Computed values

compound  space group  case  measured  method  remark  atomic volume [Å³/atom]
triclinic C<sub>14</sub>H<sub>16</sub>Cu<sub>2</sub>N<sub>8</sub>S<sub>4</sub>  P-1  at 0.5 GPa  C14H16Cu2N8S4 (P-1) at ambient pressure: volume = 11.05 Å³/atom (100 K, diffraction)  r²SCAN+rVV10  -  10.3
tetragonal ordered Sn<sub>0.5</sub>Ge<sub>0.5</sub>Se  P4/mmm  -  -  OFR2  -  24.1
orthorhombic CoAl<sub>2</sub>SO<sub>8</sub>  Cmmm  -  -  HSE06 hybrid DFT  -  8.3
L12 LaSn<sub>3</sub>  Pm-3m  -  volume = 27.34 Å³/atom (diffraction)  DFT-LDA  -  25.7
rock-salt GaN  Fm-3m  -  GaN (P63mc): volume = 11.52 Å³/atom (diffraction)  DFT-LDA  -  9.2
hexagonal NpP  P-6m2  -  -  HSE06 hybrid DFT  -  24.0
InGa3S4  R3m  -  -  rev-vdW-DF2  -  23.0
monoclinic Rb<sub>3</sub>NaAu<sub>2</sub>Sb<sub>2</sub>  Pm  -  -  DFT (PBEsol)  -  33.7
tetragonal Au<sub>2</sub>ZnGa<sub>3</sub>  P-4m2  -  -  PET-OMAD-S (machine-learned potential)  -  18.4
triclinic V<sub>3</sub>Se<sub>4</sub>  P-1  -  V3Se4 (C2/m): volume = 18.24 Å³/atom (diffraction)  r2SCAN meta-GGA  doubtful: it relaxed to a cell whose proportions differ from the given one's by over 8%  19.6
orthorhombic Al<sub>8</sub>P<sub>5</sub>Bi<sub>3</sub>  Amm2  -  -  PET-OMat-S (machine-learned potential)  -  24.9
Ta3ReS6Se2  Imm2  -3% biaxial strain in the (010) plane  -  r²SCAN+D3(BJ)  -  18.7
tetragonal NiPdAuZn<sub>3</sub>  I4/mmm  -1.5% biaxial strain in the (110) plane  -  DFT (PBEsol)  -  13.4
monoclinic HfMo<sub>2</sub>VN<sub>4</sub>  Cm  -  -  DFT (PBEsol)  -  9.9
Li2AgIn  F-43m  -  volume = 17.74 Å³/atom (diffraction)  r2SCAN meta-GGA  -  17.4
trigonal CaZrSO<sub>6</sub>  P312  -  -  HSE06 hybrid DFT  -  12.0
cubic perovskite KNbO<sub>3</sub>  -  -1% uniaxial strain along [001]  unstrained KNbO3 (P4mm): volume = 12.98 Å³/atom (diffraction)  DFT-LDA  -  12.3
hexagonal V<sub>3</sub>Se<sub>2</sub>Te<sub>4</sub>  P-6m2  -  -  r²SCAN+rVV10  -  24.8
monoclinic TiPt<sub>2</sub>S<sub>5</sub>Se  Cm  +0.75% uniaxial strain along [100]  -  PET-OMat-S+D3(BJ) (machine-learned potential)  -  18.4
monoclinic CuAg  P2<sub>1</sub>/m  -  -  HISS  -  15.0
trigonal Ni<sub>4</sub>Cu<sub>5</sub>Al<sub>3</sub>  P3m1  -  -  MACE-MPA-0 (machine-learned potential)  -  11.9
tetragonal Pu<sub>2</sub>SOCl<sub>2</sub>  P-4m2  -  -  r2SCAN meta-GGA  -  21.9
ZrNb6Au  Amm2  -  -  PET-MAD-S 1.6 (machine-learned potential)  -  18.5
tetragonal Al<sub>2</sub>B<sub>3</sub>N<sub>3</sub>P<sub>2</sub>  I-4m2  -  -  rSCAN  -  9.8
orthorhombic SrCu<sub>2</sub>O<sub>3</sub>  Cmmm  +3% uniaxial strain along [001]  -  MACE-MPA-0 (machine-learned potential)  -  14.0
tetragonal Sr<sub>2</sub>Pd<sub>3</sub>ZnGe<sub>4</sub>  P-4m2  -  -  HSE06 hybrid DFT  -  19.9
tetragonal Pb<sub>2</sub>GeO<sub>4</sub>  I4/mmm  -  -  MS0  -  13.7
tetragonal La<sub>2</sub>Ag<sub>4</sub>Al<sub>3</sub>Si  P-4m2  -  -  r2SCAN meta-GGA  -  21.0
monoclinic SrZrSbPO<sub>8</sub>  Cm  -  -  HSE06 hybrid DFT  -  15.3
tetragonal ordered Ga<sub>0.5</sub>Al<sub>0.5</sub>Sb  P-4m2  P-4m2 order with 22% unlike pairs  -  HSE06 hybrid DFT  -  29.1
rhombohedral Ti<sub>3</sub>Te<sub>4</sub>  R-3  -1% biaxial strain in the (0001) plane  -  PET-OMat-S (machine-learned potential)  -  28.5
BaMnOsO6  P312  -4.5% biaxial strain in the (0001) plane  -  DFT (PBEsol)  doubtful  13.6